Formula	Space group	System	expt.	Method	Remark	Result
Cs<sub>2</sub>CrBr<sub>6</sub>	Fm-3m, #225	uniaxially strained by +3% along [110]	-	WC	-	DOS near E<sub>F</sub> (about ±0.2 eV) 1.304 states/eV per atom; spin polarization P close to the Fermi level 62.34 %; highest spin moment of any atom 2.327 Bohr magnetons
ZrAuSn	Pnma, #62	-	-	r2SCAN	-	DOS near E<sub>F</sub> (about ±0.4 eV) 0.423 states/eV per atom
Ba<sub>2</sub>Ag<sub>2</sub>Pd<sub>2</sub>Sb<sub>3</sub>	I-4m2, #119	-	-	PBEsol	-	lowest zone-center optical phonon frequency (negative if imaginary) 45.69 cm⁻¹
La<sub>3</sub>YSc<sub>2</sub>O<sub>6</sub>	C2/m, #12	uniaxially strained by +1% along [001]	-	r2SCAN	-	first-shell Y bond distance (max.) 2.149 Å; average Poisson strain -0.361 %
HfCrN	P4/nmm	-1% uniaxial strain along [001]	-	PET-OMAD-S (machine-learned potential)	-	strain energy per atom 1.342 meV per atom; uniaxial stress (tension positive) -3.763 GPa
TaNi<sub>4</sub>Al<sub>3</sub>	P4/mmm, #123	-	-	PET-OMat-S (machine-learned potential)	-	mean atomic volume 12.6 A^3/atom
BaEuCu<sub>2</sub>Se<sub>2</sub>F<sub>2</sub>	P4mm, #99	(001) biaxial strain, ε = -1%	-	r2SCAN	-	highest spin moment of any atom 6.563 Bohr magnetons
Al<sub>8</sub>N<sub>4</sub>AsP<sub>3</sub>	Cm, #8	-	-	HSE06	-	shortest N nearest-neighbour distance 1.903 Å; first-shell N bond distance (max.) 2.027 Å
VRuCoSi<sub>3</sub>	Pmm2, #25	-	-	HSEsol	-	calculated electronic band gap 0.00 eV
Ti2Co	I4/mcm	-	-	PET-OMat-S (machine-learned potential)	-	enthalpy of formation -0.27 eV/atom
Mg<sub>2</sub>PbZnSe<sub>4</sub>	Pm, #6	-	-	SCAN	-	calculated minimum direct band gap 1.931 eV
Ag<sub>2</sub>CdSnTe<sub>4</sub>	I-42m, #121	-	-	PET-OMat-S (machine-learned potential)	-	bulk modulus B<sub>0</sub> 36 GPa
BeCu2GeSe4	Ama2	-	-	MACE-MPA-0 (machine-learned potential)	-	mean atomic volume 21.0 A^3/atom
C<sub>8</sub>H<sub>12</sub>O<sub>4</sub>	P-1, #2	-	-	HSE06+D3(BJ)	without LO-TO splitting	highest-frequency Γ mode without LO–TO splitting 3698 cm⁻¹
Mo<sub>2</sub>NbSnS<sub>8</sub>	Amm2, #38	uniaxially strained by -2.4% along [001]	-	HSE06+D3(BJ)	-	DOS near E<sub>F</sub> (about ±0.4 eV) 0.240 states/eV per atom; strain energy per atom 4.480 meV per atom; uniaxial stress (tension positive) -3.336 GPa
NbW<sub>5</sub>Mo	Fmm2, #42	(001) biaxial strain, ε = +0.75%	-	PET-MAD-S 1.6 (machine-learned potential)	-	mean atomic volume 16.4 A^3/atom
Co<sub>6</sub>Ge<sub>5</sub>Al	Cmmm, #65	-	-	r2SCAN	-	DOS near E<sub>F</sub> (about ±0.4 eV) 0.246 states/eV per atom; spin polarization P close to the Fermi level 25.13 %; highest spin moment of any atom 0.952 Bohr magnetons
In<sub>5</sub>AlGa<sub>2</sub>PAs<sub>7</sub>	Pm, #6	(100) biaxial strain, ε = -3%	-	PBEsol	-	mean atomic volume 24.8 A^3/atom
NiSiP<sub>2</sub>	P-4m2, #115	-	-	LDA	-	mean atomic volume 16.2 A^3/atom
C6H6N4O2	P-1	-2% biaxial strain in the (100) plane	unstrained C6H6N4O2 (P-1): volume 9.31 Å³/atom (153 K, diffraction)	r2SCAN+D3(BJ)	-	mean atomic volume 8.8 A^3/atom
Fe<sub>7</sub>Pb	I4/mmm, #139	-	-	HSE06	doubtful: it includes the strain energy of another functional's geometry	enthalpy of formation 0.15 eV/atom
Fe<sub>3</sub>N<sub>2</sub>	R-3c, #167	-	-	HSE06	-	mean atomic volume 8.4 A^3/atom
Li2AgSb	Amm2	on the lattice of In2AgSb	-	MS-PBEl	-	DOS near E<sub>F</sub> (about ±0.2 eV) 0.290 states/eV per atom; average v<sub>F</sub> 4.810 10⁵ m/s
VAl<sub>2</sub>	I4/mmm, #139	-	-	PET-OMat-S (machine-learned potential)	not the ground state	mean atomic volume 14.9 A^3/atom
KCNSe	Pbcm, #57	-	-	PBEsol	-	enthalpy of formation -0.29 eV/atom
Ca3YTe4	Cmmm	-	-	HSE06	-	calculated electronic band gap 0.00 eV
pyrochlore scandium disilicate	Fd-3m, #227	-	-	rigid-ion Morse (force field)	-	lowest zone-center optical phonon frequency (negative if imaginary) -82.62 cm⁻¹
MgTiCdGa	Pmmm, #47	-	-	PBEsol+DMFT	-	calculated electronic band gap 0.00 eV
HfPt<sub>2</sub>S<sub>6</sub>	C2/m, #12	-	-	GLLB-SC	-	hole conductivity effective mass (directional harmonic mean) 0.859 m₀
ZrSn<sub>2</sub>S<sub>4</sub>Se<sub>2</sub>	C2/m, #12	-	-	PET-MAD-S 1.6+D3(BJ) (machine-learned potential)	-	modulus of rigidity (Hill average) 19.54 GPa; E<sub>VRH</sub> 49.65 GPa; VRH Poisson's ratio 0.271
Sn<sub>2</sub>PtS<sub>3</sub>Se<sub>3</sub>	P3m1, #156	-	-	HSE06+D3	-	calculated electronic band gap 1.01 eV
MnRh<sub>2</sub>In<sub>4</sub>	P4/mmm, #123	-	-	MACE-MPA-0 (machine-learned potential)	-	elastic constant C<sub>44</sub> 51.43 GPa; highest Γ-point phonon frequency of the simulation cell 192.8 cm⁻¹; VRH Poisson's ratio 0.352; aggregate compressional wave velocity V<sub>P</sub> 3.892 km/s; aggregate shear-wave velocity V<sub>S</sub> 1.860 km/s; Debye temperature Θ<sub>D</sub> from the average sound velocity 232.7 K